Calculated properties

- hexagonal Sr3Zn2Ga4 [P-62m, No. 189]: r²SCAN volume 25.2 Å³ per atom
- tetragonal Ra2PbFeO6 [I4mm, No. 107]: r²SCAN volume 14.8 Å³ per atom
- TiNiSi-type LaPtSn [Pnma]: r2SCAN+rVV10 volume 23.8 Å³ per atom; vs observed: volume = 23.63 Å³/atom (diffraction)
- cubic Na2Hg2S3 [I213, No. 199]: r2SCAN+rVV10 volume 30.4 Å³ per atom